Calculated properties

PBE run on CuAu-ordered CuInTe2 (remark: doubtful: it includes the strain energy of another functional's geometry) finished: heat of formation = -0.23 eV/atom; vs observed: CuInTe2 (I-42d): formation enthalpy = -107.1 kJ/mol
LDA run on Mg4 S1 Se1 Te2 [I4/mmm, No. 139] (remark: doubtful: it includes the strain energy of another functional's geometry) finished: configurational energy (P4/mmm ordering taken as zero) = -36.50 meV per atom
r2SCAN run on layered perovskite KLaTiO4, +1.6% biaxial strain in the (001) plane, other dimensions held finished: strain-induced change in total energy = 4.995 meV per atom, mean biaxial stress (tension positive) = 3.728 GPa
PBEsol run on Ni3Cu3Sn2 [Amm2], +2.4% biaxial strain in the (001) plane finished: electronic DOS in a window of about ±0.2 eV centered on the Fermi energy = 0.536 states/eV per atom, strain-induced change in total energy = 10.46 meV per atom, mean biaxial stress (tension positive) = 5.195 GPa
PBE+U run on Sr2NiAlO5 (strontium nickel aluminum oxide) [Ima2, No. 46] finished: heat of formation = -2.68 eV/atom
PBE run on Cd2 Ge1 O6 Ti1 [R3, No. 146], on the lattice of Mg2TiGeO6 finished: nearest-neighbor distance averaged over all atoms = 1.897 Å, Cd-site bond length averaged over the 6 nearest neighbours = 2.225 Å
PBEsol run on Ge2 Hf1 Si2 Ti2 Zr1 [Pm, No. 6], -3% biaxial strain in the (100) plane, other dimensions held finished: electronic DOS in a window of about ±0.4 eV centered on the Fermi energy = 0.354 states/eV per atom
MACE-MPA-0 (machine-learned potential) run on Zr4CoAu intermetallic [I422, No. 97] finished: volume per atom = 20.0 Å³/atom
r2SCAN+SOC run on YLu2AlN4 [R3m] finished: calculated minimum vertical band gap = 1.472 eV
PBEsol run on BaFe2HfO6 (barium iron hafnium oxide) [P4/mmm, No. 123] finished: volume per atom = 10.5 Å³/atom
PET-OMAD-S (machine-learned potential) run on hexagonal close-packed Ta finished: volume per atom = 18.1 Å³/atom; vs observed: Ta (P-421m): volume = 18.34 Å³/atom (diffraction)
PBE run on TiVAl2 [Pmmm], on the lattice of TiVSi2 finished: electronic DOS in a window of about ±0.2 eV centered on the Fermi energy = 0.779 states/eV per atom, ⟨vF⟩ = 3.576 10⁵ m/s
PBE run on Zr6FeTe2 (zirconium iron telluride) [P-62m, No. 189], -1.5% biaxial strain in the (0001) plane finished: strain component in the direction normal to (0001) = 1.403 %
PBE run on Bi2 O1 Te2, two-dimensional (2D) nanosheet finished: VBM depth below vacuum = 5.04 eV
PBE run on InI, sheet finished: VBM depth below vacuum = 4.63 eV
PBE run on orthorhombic WTe2, +2% uniaxial strain along [010] finished: electronic DOS in a window of about ±0.4 eV centered on the Fermi energy = 0.312 states/eV per atom
PBE+D3(BJ) run on HfSnPtSe6 [P3m1] finished: calculated band gap = 0.00 eV
PET-MAD-S 1.6 (machine-learned potential) run on H1 P1 Sr2 [P4/mmm, No. 123] finished: bulk elastic modulus = 42 GPa
LDA run on InAl2Bi3 intermetallic [P3m1, No. 156] finished: volume per atom = 25.0 Å³/atom
r2SCAN run on ordered SnS1.5Se0.5, two-dimensional (2D) nanosheet (remark: doubtful) finished: VBM depth below vacuum = 6.61 eV
GFN1-xTB (tight binding) run on MoSSe [P-6m2] (remark: doubtful: it relaxed to a cell whose proportions differ from the given one's by over 8%) finished: electron effective mass m* = 0.81 m_e
PBE+U run on LiCa2Co3O6 (lithium calcium cobalt oxide) [Fmmm, No. 69] finished: heat of formation = -1.96 eV/atom
PBEsol run on GaAl3O6 [R3], +3% shear strain between [11-20] and [1-100] (remark: doubtful) finished: harmonic mean of the directional hole effective masses = 1.628 m_e
r2SCAN run on B33 ZrNi [Cmcm, No. 63] finished: longest Ni–neighbour distance in the first coordination sphere = 2.788 Å